DFT results

## LaTaO4(010) slab (P2/c), 11.3 Å thick
PBE0@PBE results
theoretical band gap: 6.74 eV

## ZnSiN2(11-20) slab (P3m1), 10.7 Å thick
r²SCAN+D3(BJ) results
electron affinity: 3.76 eV

## Al2AsSb (P3m1), neutral As_{i}, 36-site supercell
DFT (PBEsol) results
largest shift of a host atom: 1.403 Å

## MgCd2SeTe2 (P3m1)
DFT (PBE) results
remark: without LO-TO splitting
highest zone-center phonon frequency: 241 cm-1

## SnPtS2Se2 (P2/m), neutral Pt_{Se}, 24-atom host supercell, chemical potentials taken from the elemental phases
vdW-DF-cx results
remark: doubtful: it includes the strain energy of another functional's geometry
formation energy: 1.55 eV

## TiO2-II
Buckingham (force field) results
volume: 10.0 Å³/atom
expt.: TiO2 (P42/mnm): volume 10.41 Å³/atom (diffraction)

## WMoN2 (Imm2)
r2SCAN meta-GGA results
density of states within about 0.2 eV of the Fermi level: 0.516 states/eV per atom
mean Fermi velocity: 5.951 10⁵ m/s

## Fe4SbAs3S4 (P1)
DFT (PBE) results
theoretical band gap: 0.75 eV

## SnGeSb2 (R3m), Se substituting for Sb (next to 1 Ge and 3 Sn), 25% Se
PW91 results
density of states within about 0.4 eV of the Fermi level: 0.376 states/eV per atom

## RhCoAs (Pnma), (010) surface, 7.6 Å film
SevenNet-0 (machine-learned potential) results
surface energy: 1.49 J/m2

## AgZn2 (P63/mmc), Ga_{Zn} (6-fold site), doped with 4.17% gallium
DFT-LDA results
remark: doubtful: the k-mesh, or the interpolation on it, may be too coarse
density of states within about 0.4 eV of the Fermi level: 0.191 states/eV per atom

## SnPbZrTiO6 (R3m)
r²SCAN0 results
remark: doubtful: it includes the strain energy of another functional's geometry
energy of mixing from Pb2ZrTiO6 and Sn2ZrTiO6 in the R3m structure: 6.888 meV/atom

## HfZr3O8 (Amm2), neutral Va_{O} (site 4 of 6), 24-site supercell
DFT (PBEsol) results
largest shift of a host atom: 0.078 Å

## GaAlS3 (Cc)
r2SCAN meta-GGA results
shortest distance between two atoms: 2.183 Å

## HfZrTaSe6 (P312)
DFT-LDA results
density of states within about 0.2 eV of the Fermi level: 0.379 states/eV per atom

## Ta2NbGe6(001) slab (C222), 20.3 Å thick
optB88-vdW results
remark: doubtful: it includes the strain energy of another functional's geometry
surface energy: 1.74 J/m2

## CuO, (101) film, about 8 Å thick
r2SCAN meta-GGA results
work function: 5.50 eV

## Cd3SSeTe(010) slab (Imm2), 8.9 Å thick
PET-OMAD-S (machine-learned potential) results
surface energy: 0.30 J/m2

## SiGe (Pmma), (001) surface, 11.0 Å film, hydrogen-capped
DFT-LDA results
theoretical smallest direct gap: 0.969 eV

## NaAlSi (P4/nmm), (100) surface, 16.4 Å film
r2SCAN meta-GGA results
remark: doubtful: it includes the strain energy of another functional's geometry
surface energy: 0.67 J/m2

## ZrSnSSe3 (P3m1), P substituting for S, 1 in 4
PET-OMAD-S+D3(BJ) (machine-learned potential) results
substitution energy: 2.39 eV

## Au (Fm-3m), (001) surface, 6.2 Å film
revPBE+D3(BJ) results
surface energy: 1.95 J/m2
expt.: Au (Fm-3m): mean surface energy 1.41 J/m² (near melting point)

## KCuNb2O6 (R32)
SevenNet-0 (machine-learned potential) results
formation energy: -2.08 eV/atom

## Ba2Mg (I4/mcm)
DFT (PBEsol) results
density of states within about 0.2 eV of the Fermi level: 1.507 states/eV per atom
shear modulus (Hill average): 9.81 GPa
Young's modulus (Hill average): 24.81 GPa
elastic constant C11: 29.09 GPa
elastic constant C12: 15.08 GPa
elastic constant C13: 11.13 GPa